[r2SCAN] Ba2IrO4 (No. 139), substitutional indium impurity at the iridium site, 1 in 5: cell parameter a = 4.052 Å, lattice constant c = 13.33 Å, ⟨dNN⟩ (dopant site, 6-fold coordination) = 2.143 Å, change in average atomic volume = 1.935 %
[r2SCAN] BaPt2Al2 (No. 139): cell parameter a = 4.241 Å, lattice constant c = 12.04 Å
[r2SCAN] HfNbN2 (No. 187), substitutional tantalum impurity at the niobium site (site 1 of 2), 1 in 12: cell parameter a = 3.053 Å, lattice constant c = 16.53 Å, ⟨dNN⟩ (dopant site, 6-fold coordination) = 2.208 Å, change in average atomic volume = -0.047 %
[r2SCAN] delafossite YbAgO2: cell parameter a = 3.435 Å, lattice constant c = 18.58 Å; vs observed: a = 3.44, c = 18.587 Å (powder XRD)
[r2SCAN] Cr3Si-type V3Pt, substitutional cobalt impurity at the platinum site, 1 in 8: cell parameter a = 4.764 Å, ⟨dNN⟩ (dopant site, 12-fold coordination) = 2.606 Å, change in average atomic volume = -1.206 %
[PBEsol] ScZrRuFe (F-43m): cell parameter a = 6.301 Å, density = 7.780 g/cm³, nearest-neighbor distance averaged over all atoms = 2.729 Å, min. internuclear distance = 2.729 Å
[r2SCAN] Hf12TiAl3 (No. 123): cell parameter a = 4.344 Å, lattice constant c = 17.36 Å
[r2SCAN] TiNbMo2 (No. 123), substitutional silver impurity at the molybdenum site, 1 in 16: cell parameter a = 4.514 Å, lattice constant c = 3.191 Å, ⟨dNN⟩ (dopant site, 8-fold coordination) = 2.817 Å, change in average atomic volume = 0.464 %